DFT results

Cr3Fe3Ge2 (chromium iron germanide) (Amm2, no. 38), [100]–[010] shear strain: +3% | PBEsol | net spin moment 0.77 Bohr magnetons per atom
AuBe5-type ZrNi5, (111) biaxial strain, ε∥ = +2.4%, ε⊥ = 0 | PBE (remark: doubtful) | net spin moment 0.12 Bohr magnetons per atom
CaAgCoAs2 (calcium silver cobalt arsenide) (I-4m2, no. 119) | AM05 | net spin moment 0.00 Bohr magnetons per atom
Ni2BiVO6 (Cmcm) | r²SCAN | net spin moment 0.00 Bohr magnetons per atom
FeCoPdNi intermetallic (Pmmm, no. 47) | r²SCAN | net spin moment 1.46 Bohr magnetons per atom [measured: Fe0.25Co0.25Ni0.25Pd0.25 (alloy, Fm-3m): saturation moment per atom = 1.478 μB (magnetization isotherm at 50 K)]
Co (Fm-3m) | PW91 | net spin moment 1.62 Bohr magnetons per atom [measured: saturation moment per atom = 1.7 μB (fcc, approximate value)]
SrPbCrNbO6 (F-43m) | r²SCAN | net spin moment 0.30 Bohr magnetons per atom
MnCo2Au intermetallic (Pmm2, no. 25) | PBE | net spin moment 1.74 Bohr magnetons per atom
bcc Fe (Im-3m) | PBE | net spin moment 2.18 Bohr magnetons per atom [measured: saturation moment per atom = 2.2 μB (bcc)]
Fe2SbBr (R-3m, no. 166) | PBEsol | net spin moment 1.25 Bohr magnetons per atom
CsBaVO3 (Cmce) | PBE+U | net spin moment 0.00 Bohr magnetons per atom
Pb2RuTaO6 (P4/mmm), +2% uniaxial strain along [001], other dimensions held | LDA | net spin moment 0.08 Bohr magnetons per atom